quartz (SiO2) (P3121): theory against experiment

### Shear modulus
| source | value | notes |
|---|---|---|
| PBE+D3(BJ) | 42.5 GPa | calculated |
| non-SCC DFTB (tight binding) | 35.27 GPa | calculated |
| PBE | 42.03 GPa | calculated |
| CHGNet 0.3.0 (machine-learned potential) | 37.78 GPa | calculated |
| rev-vdW-DF2 | 41.84 GPa | calculated |
| rigid-ion Morse (force field) | 40.8 GPa | calculated |
| r²SCAN | 44 GPa | calculated |
| PBEsol | 34.87 GPa | calculated |
| PET-OMAD-S (machine-learned potential) | 39.98 GPa | calculated |
| Vashishta (force field) | 27.38 GPa | calculated |
| PET-OMat-S (machine-learned potential) | 42.82 GPa | calculated |
| MACE-MPA-0 (machine-learned potential) | 42.49 GPa | calculated |
| SevenNet-0 (machine-learned potential) | 43.34 GPa | calculated |
| BKS (force field) | 41.39 GPa | calculated |
| measured | 44.1 GPa | single crystal, Hill average of measured single-crystal constants |
| measured | 44.3 GPa | 295 K, Voigt-Reuss-Hill average of measured elastic constants |
| measured | 45 GPa | quartz |
| measured | 29.47 GPa | quartz, single crystal, effective shear modulus of the quartz crystal microbalance plate, not an isotropic average |

### Transverse speed of sound
| source | value | notes |
|---|---|---|
| SevenNet-0 (machine-learned potential) | 4.175 km/s | calculated |
| rev-vdW-DF2 | 3.92 km/s | calculated |
| PBE+D3(BJ) | 3.966 km/s | calculated |
| CHGNet 0.3.0 (machine-learned potential) | 3.962 km/s | calculated |
| BKS (force field) | 3.979 km/s | calculated |
| r²SCAN | 4.066 km/s | calculated |
| PET-OMAD-S (machine-learned potential) | 3.936 km/s | calculated |
| PBE | 4.12 km/s | calculated |
| MACE-MPA-0 (machine-learned potential) | 4.133 km/s | calculated |
| rigid-ion Morse (force field) | 3.943 km/s | calculated |
| PET-OMat-S (machine-learned potential) | 4.137 km/s | calculated |
| PBEsol | 3.561 km/s | calculated |
| non-SCC DFTB (tight binding) | 3.611 km/s | calculated |
| Vashishta (force field) | 3.218 km/s | calculated |
| measured | 4.09 km/s | 295 K, Voigt-Reuss-Hill average of measured elastic constants |
| measured | 3.94 km/s | α-quartz |
| measured | 4.05 km/s | Voigt-Reuss-Hill average of measured elastic constants |
| measured | 3850 m/s, or 3.85 km/s | quartz, single crystal, 0° Y-cut thickness shear, constant field |

### Density
| source | value | notes |
|---|---|---|
| r²SCAN | 2.63 g/cm³ | calculated |
| PBE | 2.486 g/cm³ | calculated |
| PBEsol | 2.579 g/cm³ | calculated |
| r2SCAN+U | 2.63 g/cm³ | calculated |
| measured | 2.66 g/cm³ | quartz, amethyst variety |

### Bulk modulus
| source | value | notes |
|---|---|---|
| PBEsol | 29.67 GPa | calculated |
| PBE+D3(BJ) | 44.08 GPa | calculated |
| PET-OMAD-S (machine-learned potential) | 33.43 GPa | calculated |
| rev-vdW-DF2 | 45.75 GPa | calculated |
| rigid-ion Morse (force field) | 38.03 GPa | calculated |
| PET-OMat-S (machine-learned potential) | 38.54 GPa | calculated |
| BKS (force field) | 40.6 GPa | calculated |
| PBE | 31.1 GPa | calculated |
| CHGNet 0.3.0 (machine-learned potential) | 45.03 GPa | calculated |
| r²SCAN | 38 GPa | calculated |
| MACE-MPA-0 (machine-learned potential) | 34.89 GPa | calculated |
| SevenNet-0 (machine-learned potential) | 34.57 GPa | calculated |
| non-SCC DFTB (tight binding) | 24.56 GPa | calculated |
| Vashishta (force field) | 38.42 GPa | calculated |
| measured | 37.4 GPa | quartz |
| measured | 37.1 GPa | on a single crystal |
| measured | 37.7 GPa | alpha-quartz, single crystal, 298 K, adiabatic, ultrasonic interferometry |

### Highest zone-center phonon (calculated without LO-TO splitting)
| source | value | notes |
|---|---|---|
| LDA | 1106 cm⁻¹ | calculated |
| BKS (force field) | 1228 cm⁻¹ | calculated |
| Vashishta (force field) | 576 cm⁻¹ | calculated |
| PET-MAD-S 1.6 (machine-learned potential) | 1113 cm⁻¹ | calculated |
| PBEsol | 1140 cm⁻¹ | calculated |
| PET-OMAD-S (machine-learned potential) | 1125 cm⁻¹ | calculated |
| vdW-DF-cx | 1090 cm⁻¹ | calculated |
| PET-OMat-S (machine-learned potential) | 1134 cm⁻¹ | calculated |
| PET-OMat-S+D3(BJ) (machine-learned potential) | 1128 cm⁻¹ | calculated |
| non-SCC DFTB (tight binding) | 1178 cm⁻¹ | calculated |
| PBE | 1133 cm⁻¹ | calculated |
| Tersoff (force field) | 1228 cm⁻¹ | calculated |
| measured | 1157 cm⁻¹ | 1.5 K, infrared reflectivity fit |

### Band gap
| source | value | notes |
|---|---|---|
| PBE+D3 | 5.84 eV | calculated |
| PBEsol | 5.70 eV | calculated |
| r²SCAN | 6.55 eV | calculated |
| LDA | 5.73 eV | calculated |
| HSE06 | 7.67 eV | calculated |
| HSE03 | 7.13 eV | calculated |
| PBE0 | 8.34 eV | calculated |
| rev-vdW-DF2 | 6.23 eV | calculated |
| GW (G0W0 from PBE) | 8.83 eV | calculated |
| PBE | 5.71 eV | calculated |
| mBJ | 8.39 eV | calculated |
| GW (G0W0 from PBEsol) | 8.83 eV | calculated |
| HSE06+D3(BJ) | 7.67 eV | calculated |
| SCAN | 6.30 eV | calculated |
| measured | 9.0 eV | quartz, approximate |
| measured | 9.65 eV | optical gap, low-loss EELS onset |